First-principles data

Calculations on Cs2K2Mg4Bi3Sb (space group I4mm) with evGW0@PBEsol yield a computed Eg^dir of 1.105 eV.

Calculations on SnGe5Si2 (space group I-4) with r2SCAN meta-GGA yield a computed Eg^dir of 0.658 eV.

Calculations on Zn₃Be₂S₅ (space group R3m, no. 160) with DFT (PBEsol) yield a computed Eg^dir of 2.747 eV.

Calculations on HgGeS (space group P3m1, no. 156) (+2.4% biaxial strain in the (0001) plane) with optB86b-vdW yield a computed Eg^dir of 1.095 eV.

With HSE06 hybrid DFT, we obtain for ordered Zr₀.₂₅Ti₀.₇₅S₂ (space group R-3m, no. 166) (at 1.5 GPa) a computed Eg^dir of 0.324 eV.

Calculations on MgHgS2 (space group R-3m) (at 2 GPa) with GW (G₀W₀@r²SCAN) yield a computed Eg^dir of 3.509 eV.

Calculations on ZnCdGa4O8 (space group C2/m) (+3.6% shear strain between [001] and [010]) with HSE06 hybrid DFT yield a computed Eg^dir of 2.680 eV.

With HISS+SOC, we obtain for ZnBaOS (space group P6₃mc, no. 186) a computed Eg^dir of 4.130 eV.

Calculations on GaBNP (space group Pmc2₁, no. 26) with HSEsol yield a computed Eg^dir of 1.433 eV.

With WC, we obtain for In₄ZnP₄Se (space group R3m, no. 160) a computed Eg^dir of 0.600 eV.

Calculations on antiperovskite Sr3SnO (space group Pm-3m) (-1.6% uniaxial strain along [001]) with HSE12 yield a computed Eg^dir of 0.230 eV, a strain energy Es of 2.921 meV atom⁻¹ and a uniaxial tensile stress (negative in compression) of -2.199 GPa.

With evGW@r²SCAN, we obtain for rock-salt CdS (+2% biaxial strain in the (001) plane) a computed Eg^dir of 2.693 eV. When unstrained CdS (P63mc) is measured, the band gap is 2.45 eV (298 K).

Calculations on MgBaAsBr (space group P4/nmm, no. 129) (-1% biaxial strain in the (110) plane) with HSE06 hybrid DFT yield a computed Eg^dir of 1.962 eV, a strain energy Es of 1.313 meV atom⁻¹ and a mean in-plane normal stress in the tension-positive convention of -0.727 GPa.

With r2SCAN meta-GGA, we obtain for TlPbCsCl₆ (space group P312, no. 149) (+1% biaxial strain in the (11-20) plane) a computed Eg^dir of 2.527 eV.

Calculations on Al2PAs (space group P3m1) (-2.4% biaxial strain in the (0001) plane) with GLLB-SC yield a computed Eg^dir of 3.583 eV.

With DFT (PBEsol), we obtain for Al2BP2As (space group P3m1) (+1% biaxial strain in the (0001) plane, other dimensions held) a computed Eg^dir of 1.118 eV.

With DFT (PBEsol), we obtain for cubic ZnO₂ a computed Eg^dir of 2.285 eV.

With HSE06 hybrid DFT, we obtain for PbTl₂HgCl₄ (space group C2/m, no. 12) a computed Eg^dir of 3.393 eV and a direction-averaged hole mass mh (harmonic mean) of 0.600 m0.

With r²SCAN+D4, we obtain for AlIn₃As₃Sb (space group Pmm2, no. 25) a computed Eg^dir of 0.244 eV.

Calculations on Mo₃WSSe₇ (space group P3m1, no. 156) (at 6 GPa) with Hartree-Fock (remark: doubtful: the k-mesh, or the interpolation on it, may be too coarse) yield a computed Eg^dir of 4.295 eV.

Calculations on B3 MgTe (+2.4% uniaxial strain along [001], other dimensions held) with DSH yield a computed Eg^dir of 3.567 eV. Experiment gives unstrained MgTe (F-43m) a band gap of 3.5 eV (quoted in the Experimental column of Table 1).

Calculations on ordered Sn₀.₂₅Ge₀.₇₅O (space group P1, no. 1) (+2.25% biaxial strain in the (001) plane) with r²SCAN+rVV10 yield a computed Eg^dir of 1.836 eV.

With DFT-LDA, we obtain for C40 CrSi₂ (-1.2% uniaxial strain along [0001]) a computed Eg^dir of 0.459 eV. In experiments on unstrained CrSi2 (P6222), the smallest direct gap is 0.67 eV (optical absorption).

With HSE06 hybrid DFT, we obtain for delafossite CuScO₂ (space group R-3m, no. 166) (-1.6% uniaxial strain along [1-100]) a computed Eg^dir of 3.630 eV. In the lab, unstrained CuScO2 (3-layer polytype, R-3m) shows an optical gap of 3.88 eV (powder, UV-vis absorption spectra).